* MoSiC<sub>2</sub> in No. 186, neutral missing silicon atom (VSi), 32-atom cell, from the pure elements: DFT-LDA (remark: doubtful: it includes the strain energy of another functional's geometry) formation enthalpy 4.1 eV
* MnBi<sub>2</sub>S<sub>4</sub> in No. 166, two-dimensional crystal, 2 layers: rev-vdW-DF2 VBM depth below vacuum 5.7 eV
* InGa<sub>2</sub>Al<sub>3</sub>P<sub>6</sub> in No. 157: r2SCAN meta-GGA (remark: doubtful: it includes the strain energy of another functional's geometry) E<sub>mix</sub> (ref. GaAlP<sub>2</sub> and InAlP<sub>2</sub>, both P3m1) -4.726 meV atom⁻¹
* SiSn in Imm2, neutral Sn vacancy (site 1 of 3), 30-atom cell, Si-rich: DFT (PBE) (remark: doubtful: it includes the strain energy of another functional's geometry) formation enthalpy 0.9 eV
* IrPtSi<sub>2</sub>(010) in No. 26, 12.0 Å film: DFT (PBEsol) E<sub>surf</sub> 2.4 J m⁻²
* MgGeN<sub>2</sub> in No. 160, neutral native germanium interstitial (Ge<sub>i</sub>), 28-atom cell: DFT (PBE) calculated widest gap in the density of states around E<sub>F</sub> 1.135 eV, calculated electronic gap between occupied and empty levels 1.135 eV; vs lab value: MgGeN2 (Pna21): band gap 4.28 eV (film, optical transmittance)
* In<sub>3</sub>NPAs(11-20) in No. 156, 4.0 Å film: MACE-MPA-0 (machine-learned potential) E<sub>surf</sub> 0.3 J m⁻²
* FeScInS<sub>4</sub> in No. 74: DFT (PBEsol) (remark: doubtful: it includes the strain energy of another functional's geometry) ΔE<sub>f</sub> -0.9 eV atom⁻¹
* Mg<sub>2</sub>SnSiN<sub>4</sub> in No. 82, antimony at the tin position (SbSn), 1 in 4: DFT (PBE) lattice parameter a 4.749 Å, lattice constant c 8.934 Å, average distance from the dopant site to its 4 nearest neighbors 2.116 Å, per-atom volume change ΔV/V<sub>0</sub> 0.964 %
* orthorhombic MnP in Pnma, (100) surface, 7.8 Å film: PET-OMat-S (machine-learned potential) E<sub>surf</sub> 2.3 J m⁻²
* LiZnP in F-43m, neutral P vacancy, 24-atom cell: DFT (PBEsol) calculated electronic gap between occupied and empty levels 0.000 eV
* Rb<sub>4</sub>HCl<sub>3</sub>(110) in No. 123, 16.1 Å film: PBE+D3(BJ) (remark: doubtful: it includes the strain energy of another functional's geometry) E<sub>surf</sub> 0.2 J m⁻²
* SnSb<sub>2</sub>S<sub>2</sub>Te<sub>2</sub>, neutral sulfur-on-tellurium antisite (STe) (next to 3 Sb) in a sheet, under -0.5% of biaxial strain in its plane, 28-atom cell: DFT (PBE) (remark: doubtful) electron affinity (EA) 4.2 eV
* YNaOS(11-20) in No. 156, 8.5 Å film: DFT (PBEsol) E<sub>surf</sub> 0.4 J m⁻²
* HfTa<sub>2</sub>Nb<sub>2</sub>C<sub>5</sub> in No. 8, boron at the carbon position (BC) (next to 3 Nb and 3 Ta), 1 in 15: r2SCAN meta-GGA substitution energy E<sub>sub</sub> 0.1 eV
* ordered Sn<sub>0.5</sub>Si<sub>0.5</sub>O<sub>2</sub>(110) in No. 141, 9.3 Å film: DFT (PBEsol) (remark: doubtful: it includes the strain energy of another functional's geometry) E<sub>surf</sub> 1.2 J m⁻²
* Rb2NaCoF6 in Fm-3m, (110) surface, 6.1 Å film: PBE+U VBM depth below vacuum 7.1 eV
* In8SbPAs6 in Cm: r2SCAN meta-GGA calculated bandgap energy 0.0 eV
* CaBi<sub>2</sub>O<sub>4</sub> in No. 74, silicon at the bismuth position (SiBi) (4-fold site), 1 in 8: vdW-DF (remark: doubtful) total spin magnetic moment of the cell 0.004 Bohr magnetons, max. atomic spin moment m<sub>s</sub> 0.001 Bohr magnetons
* YPtCd in No. 107, neutral carbon interstitial (C<sub>i</sub>), 27-atom cell: DFT-LDA mean density of states in a window of roughly ±0.4 eV centred on E<sub>F</sub> 0.343 states/eV per atom
* TaSiC2 in R3m, P substituting for Si, 1 in 7: DFT (PBEsol) mean density of states in a window of roughly ±0.4 eV centred on E<sub>F</sub> 0.378 states/eV per atom
* AlSb: DFT (PBE) VRH shear modulus G 28.85 GPa, VRH Young's modulus 72.50 GPa, elastic stiffness coefficient c<sub>11</sub> 76.79 GPa, elastic stiffness coefficient c<sub>12</sub> 36.04 GPa, elastic stiffness coefficient c<sub>44</sub> 36.42 GPa, Poisson's ratio (Voigt–Reuss–Hill average) 0.257; vs lab value: shear modulus 33 GPa (polycrystal, 298 K), Young's modulus 79.4 GPa (zincblende, isotropic polycrystal average), C11 87.7 GPa, C12 43.41 GPa (zinc blende, 300 K), C44 41.6 GPa (cubic ZnS structure), Poisson's ratio 0.268 (isotropic average of measured elastic constants)
* BiSeBr in Pnma, neutral Bi vacancy, 24-atom cell, from the pure elements: PBE+D3 (remark: doubtful: it includes the strain energy of another functional's geometry) formation enthalpy 2.7 eV
* LiMnAs(100) in No. 129, 3.8 Å film: r2SCAN meta-GGA (remark: not the ground state; doubtful: it includes the strain energy of another functional's geometry) E<sub>surf</sub> 0.5 J m⁻²